Within PBEsol+DMFT, Cd replacing Rh in CrRh3 intermetallic (Pm-3m) (1 in every 24 substituted) is found to have a maximum PM-phase persistent d-shell moment of 2.429 μ_B and a largest instantaneous d-shell magnetic moment of 3.076 μ_B.
Within PBEsol, Li9SiGe2 (Immm) is found to have an average DOS within approximately ±0.4 eV of the Fermi level of 0.330 states/eV per atom and an energy of mixing ΔE_mix (reference states: Li3Ge and Li3Si, both in space group Fm-3m) of 0.050 meV atom⁻¹.
Hf6B3N2 (C2/m) was studied in MS-B86bl, where its calculated VBM–CBM gap equals 0.00 eV.
Experiment gives Cd2As3I (C2/c) a = 8.436, b = 9.594, c = 7.952 Å (diffraction structure refinement, on the paper's own axes). Cd2As3I (C2/c) was studied in r²SCAN, where its lattice constant a equals 8.525 Å, its unit cell dimension b equals 9.679 Å, its lattice parameter c equals 8.052 Å and its conventional-cell β equals 100.5 °.
Cd substituting for Pd (site 2 of 3) in Mg2Pd3Sn2 (R3m) (1 in 12) was studied in SG4, where its average DOS within approximately ±0.4 eV of the Fermi level equals 0.379 states/eV per atom.
A neutral vacant Zn site in Mg4CdZnO6 (magnesium cadmium zinc oxide) (C2/m) (48-atom cell, μi = μi(pure element)) was studied in r²SCAN, where its energy of formation equals 5.24 eV.
ordered W0.2Mo0.8S2 (Cm) was studied in rVV10, where its K0 equals 58 GPa.
Within optB86b-vdW, the (10-10) facet of Sr2CaO3 (strontium calcium oxide) (P-3m1) (6.1 Å thick film) is found to have a valence band maximum below the vacuum level of 3.56 eV.
Within vdW-DF-cx, the (110) surface of InGa2Sb3 (Cmc21) (4.3 Å film) (remark: doubtful: it includes the strain energy of another functional's geometry) is found to have a surface energy of 0.49 J m-2.
Ta4Nb2VC7 (tantalum niobium vanadium carbide) (R3m) was studied in r²SCAN, where its lattice constant a equals 3.137 Å and its lattice parameter c equals 53.49 Å.
Within SevenNet-l3i5 (machine-learned potential), Zr6C3N2 (C2/m) is found to have a lowest q = 0 optical phonon frequency ν_opt (minus sign if imaginary) of 146.9 cm^-1.
Within PBEsol, the (001) facet of TlCO2H (Pnna) (5.8 Å thick film) is found to have a calculated VBM–CBM gap of 2.69 eV.
A two-dimensional crystal of NiI3 (nickel iodide) (R-3) (1-layer-thick film) was studied in LDA (remark: doubtful: it includes the strain energy of another functional's geometry), where its enthalpy of formation equals -0.37 eV atom⁻¹.
Within HSE06, the (100) facet of ScPd7Ga2 intermetallic (I4/mmm) (8.0 Å thick film) (remark: doubtful: it includes the strain energy of another functional's geometry) is found to have a surface energy of 1.48 J m-2.
Within vdW-DF3-opt2, a neutral Sn interstitial in Y5SnTe4 (I4/m) (30-atom cell) is found to have an average DOS within approximately ±0.4 eV of the Fermi level of 0.418 states/eV per atom.
The (100) facet of MgNiO3 (magnesium nickel oxide) (Pnma) (5.1 Å thick film) was studied in HSE06 (remark: doubtful: this k-mesh is coarse for a metal), where its electron affinity equals 5.69 eV.
The (10-10) facet of Mg5Bi intermetallic (P-62m) (19.2 Å thick film) was studied in rMS-RPBEl, where its average DOS within approximately ±0.2 eV of the Fermi level equals 0.501 states/eV per atom.
The (010) facet of In5NP3As (Cm) (6.1 Å thick film) was studied in r2SCAN+D3(BJ), where its surface energy equals 0.87 J m-2.
ordered CaZn0.5Cd0.5As0.5P0.5 (Pm) was studied in PBEsol, where its directionally averaged hole effective mass (harmonic mean) equals 0.660 mₑ and its energy of mixing ΔE_mix (reference states: Ca2ZnCdP2 and Ca2ZnCdAs2, both in space group P2/m) equals 3.567 meV atom⁻¹.
Mo replacing W in WMnFe4 intermetallic (F-43m) (1 in every 4 substituted) was studied in r²SCAN (remark: doubtful), where its lattice constant a equals 6.720 Å, its doped-site bond distance d_avg, averaged over the 16 nearest neighbours equals 2.823 Å and its lattice volume change on a per-atom basis equals 0.317 %.
A neutral Ta vacancy in TaRuCo2 (I4/mmm) (32-atom cell, from the pure elements) was studied in BEEF-vdW (remark: doubtful: it includes the strain energy of another functional's geometry), where its energy of formation equals 3.66 eV.
Within PBEsol, Zn replacing Al in ScAlTa2O8 (scandium aluminum tantalum oxide) (P2/m) (1 in every 4 substituted) (remark: doubtful) is found to have a net spin magnetization integrated over the cell of 0.193 μ_B and a largest on-site spin moment of 0.010 μ_B.
WCo2Pt (Cmcm) was studied in LAK (remark: doubtful: it includes the strain energy of another functional's geometry), where its energy of mixing ΔE_mix (reference states: WCo3 and WPt3, both in space group P63/mmc) equals 21.50 meV atom⁻¹.
Within r²SCAN, Ti2Fe intermetallic (I4/mmm) is found to have a lattice constant a of 2.974 Å, a lattice parameter c of 9.532 Å, a ρ of 5.972 g/cm^3, an average nearest-neighbor distance of 2.554 Å and a shortest interatomic contact of 2.554 Å.
Within r2SCAN+rVV10, monoclinic barium iridate (C2/m) is found to have an average DOS within approximately ±0.4 eV of the Fermi level of 0.349 states/eV per atom, a spin polarization near EF of -37.73 % and a largest on-site spin moment of 0.594 μ_B.
GaBiO4 (Cmmm) was studied in r²SCAN, where its atomic volume equals 11.8 Å³/atom.
Within LDA, Ge replacing P (next to 3 Al and 1 In) in InAl5P6 (indium aluminum phosphide) (C222) (1 in every 12 substituted) is found to have a calculated largest eigenvalue gap in the neighborhood of the Fermi level of 0.866 eV and a calculated energy gap between occupied and unoccupied states of 0.000 eV.
Y6C2N (C2/m) was studied in HSE06, where its calculated VBM–CBM gap equals 0.00 eV.
Within r²SCAN, Ba2Mg2BiSbH2 (P2_1/m) is found to have an average distance between Sb and its 4 nearest neighbours of 2.899 Å.
P replacing Te in BaLaTe2 (barium lanthanum telluride) (R-3m) (1 in every 14 substituted) was studied in r2SCAN+SOC, where its average DOS within approximately ±0.4 eV of the Fermi level equals 0.464 states/eV per atom.
Sn replacing Ge (7-fold site) in ZrNi2Ge3 (zirconium nickel germanide) (I4/mmm) (1 in every 12 substituted) was studied in LDA (remark: doubtful: it includes the strain energy of another functional's geometry), where its substitution energy E_sub equals 0.68 eV.
P replacing Se in YSeF (yttrium fluoroselenide) (Pnma) (1 in every 8 substituted) was studied in PBEsol (remark: doubtful: the moment doesn't fit the electron count, so bands are partly filled on this k-mesh), where its calculated largest eigenvalue gap in the neighborhood of the Fermi level equals 1.909 eV and its calculated energy gap between occupied and unoccupied states equals 0.000 eV.